Simulation summary

rVV10 run on SnCdRb2Cl6(10-10) surface (R-3), 8.7 Å slab finished: conduction band minimum below the vacuum level = 3.69 eV
r²SCAN run on Mn2Ge(001) surface (I4/mmm), 12.3 Å slab finished: vacuum work function = 3.94 eV
HSE12s run on Al3Cu2Ag3(11-20) surface (R3m), 4.2 Å slab finished: vacuum work function = 4.26 eV
HISS run on SnSb2Te4 (R-3m), niobium dopant on a tin site, 1-in-4 replacement finished: calculated widest gap in the density of states around EF = 0.461 eV, calculated gap between the highest occupied and lowest unoccupied levels = 0.461 eV, net magnetic moment of the simulation cell (spin only) = 3 μB, highest spin magnetic moment among all atomic sites = 2.240 μB
GGA-PBEsol run on HoOH (F-43m), N substituting for O, 12.5% N finished: unit-cell parameter a = 5.201 Å, mean dopant-site bond length (CN = 4) = 2.228 Å, atomic volume change ΔΩ/Ω0 = -0.701 %
r2SCAN+rVV10 run on Z-phase CrNbN, copper dopant on a chromium site, 1-in-8 replacement finished: D(E) averaged from about 0.4 eV below to about 0.4 eV above EF = 0.424 states/eV per atom
r2SCAN+D3(BJ)-ATM run on AgH3NBr (P2_1/m) finished: V/N = 13.6 Å^3/atom [measured: volume = 13.75 Å³/atom (100 K, diffraction)]
r²SCAN run on Zr3Pd4Sb4 (P1), neutral Sb vacancy (site 3 of 4), 33-atom cell, from the pure elements finished: formation enthalpy = 3.03 eV
HSE run on AlAg4Sc5 (P4/mmm) finished: D(E) averaged from about 0.2 eV below to about 0.2 eV above EF = 0.531 states/eV per atom
BLYP run on Al6Pt2WNb3 (R3m) finished: calculated energy band gap = 0.00 eV
DFT-LDA run on Cd2HgTe3 (Pmn21), (010) surface, 13.8 Å film finished: VBM depth below vacuum = 5.36 eV
HSE run on Ti3LaO7 (P2_1/m) (remark: doubtful: the average over energy may be far from the value at the Fermi level itself, and can even change the other way) finished: D(E) averaged from about 0.4 eV below to about 0.4 eV above EF = 0.065 states/eV per atom
GGA-PBEsol run on Pt4Ni3PdGe4 (I-42m) finished: calculated energy band gap = 0.00 eV
HSE run on AgCd2AlS4 (I-42m), (100) surface, 11.5 Å film finished: mean nearest-neighbour distance = 2.332 Å, geometric slab thickness excluding atomic radii = 11.79 Å, shortest interatomic distance d_min = 2.192 Å
r²SCAN run on NiRu6Ta5(001) surface (Immm), 19.1 Å slab finished: vacuum work function = 4.75 eV
HSE run on BaRuTeO6 (P312) finished: net magnetization = 0.22 μB per atom